Calculated properties

compound, symmetry, system, functional, mean atomic volume [A^3/atom], expt.
tetra-auricupride (CuAu), -, -, WC, 14.3, volume = 14.39 Å³/atom (diffraction)
intermetallic Au2In, P6_3/mmc, -, SevenNet-l3i5 (machine-learned potential), 19.7, -
indium gallium aluminum arsenide (InGaAl8As10), Cm, ε_biax = +2% in the (100) plane, DFT (PBE), 24.8, -
Zn3Be2S3Se2, R3m, -, MACE-MPA-0+D3(BJ) (machine-learned potential), 18.6, -
Sn4Se3S, Pm-3m, +3.6% biaxial strain in the (111) plane, DFT (PBE), 28.1, -
beta-Li3PO4, -, ε_biax = +0.75% in the (100) plane, PET-MAD-S 1.6 (machine-learned potential), 9.7, unstrained Li3PO4 (Pmn21): volume = 9.72 Å³/atom (diffraction)
Al4Ga3P2As5, Cm, -, PET-OMat-S (machine-learned potential), 22.8, -
BiPSeTe2, R3m, -, PET-OMat-S+D3(BJ) (machine-learned potential), 27.2, -